{"formula": "Ni3In", "sg": "No. 194", "xc": "r2SCAN", "volume [Å³ per atom]": 12.7}
{"formula": "InGaO3", "sg": "No. 62", "case": "non-spin-polarized", "xc": "r2SCAN+U", "volume [Å³ per atom]": 10.5, "expt.": "InGaO3 (P63/mmc): volume = 11.42 Å³/atom (diffraction)"}
{"formula": "Rb2Te", "sg": "P63/mmc", "xc": "r2SCAN", "volume [Å³ per atom]": 42.8}
{"formula": "W4MoO12", "sg": "No. 139", "xc": "r2SCAN", "volume [Å³ per atom]": 12.2}
{"formula": "BiIrO4", "sg": "No. 14", "xc": "r2SCAN", "volume [Å³ per atom]": 12.6}
{"formula": "1T-ZrSe2", "sg": "P-3m1", "xc": "vdW-DF3-opt2", "volume [Å³ per atom]": 24.9}
{"formula": "HfNb2Mo", "sg": "No. 71", "xc": "r2SCAN", "volume [Å³ per atom]": 18.2}
{"formula": "tin ditelluride (SnTe2)", "sg": "No. 164", "xc": "rev-vdW-DF2", "volume [Å³ per atom]": 31.3}